Calculated properties

When SrPbZrTiO6 [Pmm2] is calculated with DFT (PBE), the lattice constant a is 5.681 Å, the b-axis lattice constant is 5.705 Å, the unit-cell parameter c is 4.288 Å, the D_calc is 6.333 g cm⁻³, the nearest-neighbor distance averaged over all atoms is 2.068 Å and the shortest center-to-vertex distance in the Zr coordination polyhedron is 2.010 Å. We ran r2SCAN meta-GGA on rhombohedral hafnium zirconium oxide (HfZrO4) [R-3m] (at 3 GPa) (remark: without LO-TO splitting) and found that its maximum zone-center phonon frequency (no LO-TO splitting) is 609 cm-1. When a sheet of ZrSnS4 is calculated with HSE03, the ionization potential is 7.1 eV. When BiScSTe2 [R3m] is calculated with PET-MAD-S 1.6 (machine-learned potential) (remark: doubtful: it includes the strain energy of another functional's geometry), the formation energy from the elements is -1.0 eV per atom. When trigonal copper gallium aluminum oxide (Cu2GaAlO4) [P-3m1] is calculated with DFT (PBE) (remark: without LO-TO splitting), the maximum zone-center phonon frequency (no LO-TO splitting) is 747 cm-1. When unstrained HfO2 (P21/c) is measured, the highest zone-centre phonon is 773 cm⁻¹ (Raman scattering). We ran DFT (PBE) on anatase HfO2 [I41/amd] (-3% biaxial strain in the (001) plane) (remark: without LO-TO splitting) and found that its maximum zone-center phonon frequency (no LO-TO splitting) is 707 cm-1. We ran DFT (PBEsol) on rhombohedral Cd2BVO6 [R3] (on the lattice of Mg2BVO6) and found that its nearest-neighbor distance averaged over all atoms is 1.643 Å and its mean Cd-site bond distance (CN = 6) is 2.197 Å. When tetragonal iron nickel boride (FeNiB2) [I-4m2] (+3.6% biaxial strain in the (100) plane) is calculated with WC, the net magnetic moment μ is 0.3 Bohr magnetons per atom.